Calculated properties

orthorhombic Sn2MgO3 (Cmme, No. 67)
functional: DFT-LDA
volume: 16.9 Å³/atom

tetragonal copper indium oxide (P4mm, No. 99)
functional: DFT (PBEsol)
density of states within about 0.2 eV of the Fermi level: 0.368 states/eV per atom
mean Fermi velocity: 4.912 10⁵ m/s

hexagonal zinc(II) selenide, biaxially strained by -2.4% in the (10-10) plane
functional: PET-OMAD-S (machine-learned potential)
lowest optical phonon at the zone centre (negative if imaginary): 47.60 cm⁻¹

hexagonal SiGe (P63mc, No. 186), biaxially strained by -3% in the (0001) plane
functional: PBE0
calculated band gap: 1.40 eV
observed: Si0.5Ge0.5 (alloy, amorphous): optical gap 1.45 eV (film, hydrogenated a-Si,Ge:H, about 50 at.% Ge, glow discharge, Tauc plot)

tetragonal Mn5Pt3Ni2 (P4/mmm, No. 123)
functional: PET-OMat-S (machine-learned potential)
bulk modulus: 147 GPa

monoclinic Ti3SiO8 (C2/m, No. 12), same cell size and shape as Sn3SiO8
functional: mBJ
remark: doubtful
electron effective mass: 1.30 m_e

paraelectric lithium tantalate, P = 4 GPa
functional: HSE03
calculated band gap: 4.55 eV
observed: LiTaO3 (R3c) at ambient pressure: band gap 4.5 eV (UV absorption edge)

orthorhombic PbTi3O8 (Cmmm, No. 65)
functional: DFT (PBEsol)
formation energy: -2.51 eV/atom

YGa2 (P6/mmm), +3% uniaxial strain along [0001], other dimensions held
functional: MACE-MPA-0 (machine-learned potential)
lowest optical phonon at the zone centre (negative if imaginary): 27.06 cm⁻¹

tetragonal La2RuAlO6 (I4/m, No. 87), biaxially strained by -0.75% in the (001) plane
functional: DFT (PBE)
calculated band gap: 0.00 eV

monoclinic GeSiN2O (Cm, No. 8)
functional: CHGNet 0.3.0+D3(BJ) (machine-learned potential)
volume: 12.6 Å³/atom

tetragonal SrZrO3 (I4/mcm)
functional: DFT (PBE)
calculated smallest direct gap: 3.707 eV

monoclinic SnSi7Ge8 (Pm, No. 6)
functional: HSE06@PBE
remark: doubtful: the step to a band edge, which was taken from another method's bands, may not hold here
calculated band gap: 0.79 eV

trigonal Ga3AlAs4 (P3m1, No. 156)
functional: DFT (PBEsol)
volume: 23.0 Å³/atom

WSSe, sheet, +1.5% in-plane biaxial strain
functional: DFT (PBE)
energy relative to the unstrained cell: 6.624 meV/atom
mean in-plane stress, positive in tension: 2.281 N/m

orthorhombic SiGeO4 (Cmmm, No. 65)
functional: r2SCAN meta-GGA
volume: 8.5 Å³/atom

rutile stannic oxide (P42/mnm, No. 136), [100]–[001] shear strain: +2.4%
functional: PET-MAD-S 1.6 (machine-learned potential)
remark: without LO-TO splitting
highest zone-center phonon: 760 cm-1
observed: unstrained SnO2 (rutile, P42/mnm): highest zone-centre phonon 779.2 cm⁻¹ (powder, Raman)

tetragonal SiGe2N4 (I-42d, No. 122), biaxially strained by -0.5% in the (001) plane
functional: WC
calculated smallest direct gap: 2.562 eV

trigonal Sn3SSe5 (P3m1, No. 156), uniaxially strained by -4.5% along [0001], zero transverse strain
functional: PBE+D3(BJ)
remark: doubtful: the gap is so narrow that the bands may be inverted
hole mass (harmonic mean over directions): 0.479 m_e

TiRuO4 (Cmmm)
functional: RPBE
magnetic moment: 0.24 μB/atom

hexagonal IrCo3 (P-6m2, No. 187), biaxially strained by +1% in the (0001) plane
functional: DFT-LDA
density of states within about 0.2 eV of the Fermi level: 1.371 states/eV per atom
mean Fermi velocity: 2.554 10⁵ m/s
spin polarisation near the Fermi level: 7.01 %
largest spin moment on one atom: 1.611 μB

tetragonal Li4SrSe2I2 (P4/mmm, No. 123), ε_[110] = +2%, uniaxial
functional: DFT (PBE)
hole mass (harmonic mean over directions): 0.695 m_e

CrMoO6 (P4/mbm)
functional: r2SCAN meta-GGA
lattice constant a: 5.133 Å
lattice constant c: 7.387 Å
density: 4.162 g/cm³
mean distance to the nearest neighbour: 1.839 Å

tetragonal Cd4ZnS3Te2 (I4mm, No. 107)
functional: MACE-MPA-0 (machine-learned potential)
formation energy: -0.36 eV/atom